| compound | symmetry | method | remark | calculated E_gap [eV] | experiment |
|---|---|---|---|---|---|
| Ti2N2BrCl | Pmmn | HSE06 | - | 1.2 | - |
| Rh3Be5Si | No. 38 | r²SCAN | - | 0.0 | - |
| K3Cd2Bi3 | Cmcm | r2SCAN+rVV10 | - | 0.0 | - |
| zinc sulfate | No. 20 | HSE06 | - | 6.5 | - |
| CaAgBi | No. 194 | HSE06 | - | 0.0 | - |
| Cs3AuCl2 | No. 123 | r²SCAN | - | 2.7 | - |
| Na2NiSe2 | C2/m | r2SCAN+rVV10 | - | 0.2 | - |
| LiYSe2 | No. 141 | HSE06 | - | 2.4 | - |
| CsNaAu | No. 164 | HSE06 | - | 0.0 | - |
| Mg4TeSe3 | No. 121 | HSEsol | - | 3.2 | - |
| CuAlCl4 | P-42c | r2SCAN+rVV10 | - | 3.1 | optical gap 4.39 eV (powder, diffuse reflectance) |
| UHgP | No. 194 | PBE | - | 0.0 | - |
| cesium lead chloride | No. 2 | an optimally tuned hybrid with spin-orbit coupling | - | 5.5 | - |
| KNa3O2 | No. 166 | r2SCAN+rVV10 | - | 1.5 | - |
| Cs2CoO2 | No. 139 | r2SCAN+rVV10 | - | 1.2 | - |
| cubic elpasolite cesium sodium lanthanum bromide | No. 225 | HSE06 | - | 5.5 | - |
| Cu2Mn4Te5 | No. 5 | r²SCAN | - | 1.4 | - |
| Li2YBiI6 | No. 11 | r2SCAN+D4 | - | 1.2 | - |
| Pb2MnF6 | No. 64 | r2SCAN+U | - | 2.7 | - |
| RbKSn2 | No. 15 | HSE06 | - | 1.1 | - |
| BaNiO3-type barium titanium sulfide | - | HSE06 | - | 0.1 | band gap 0.35 eV (lowest absorption edge in polarised infrared transmission) |
| RbCu3I4 | No. 3 | HSE06 | - | 3.3 | - |
| TlAuS2 | No. 63 | HSE06 | - | 0.8 | - |
| lakargiite (calcium zirconate) | - | HSE06 | - | 5.6 | - |
| SrAgAs | No. 194 | r²SCAN | - | 0.1 | - |
| NaClF2 | P3121 | r²SCAN | - | 3.1 | - |
| Cu3Au2O6 | No. 5 | HSE06 | - | 1.7 | - |
| Rb2DyCuSe3 | No. 194 | HSE06 | 4f levels left out | 1.6 | - |
| Cs2Au5 | No. 194 | r²SCAN | - | 0.0 | - |
| CsAcNb2O7 | No. 123 | HSE06 | - | 3.2 | - |
| WMoSe4 | No. 51 | r2SCAN+rVV10 | - | 1.0 | Mo0.5W0.5Se2 (monolayer, P63/mmc): optical gap 1.65 eV (monolayer, 12 K, photoluminescence) |
| Gd2Au2In | No. 127 | r²SCAN | - | 0.0 | - |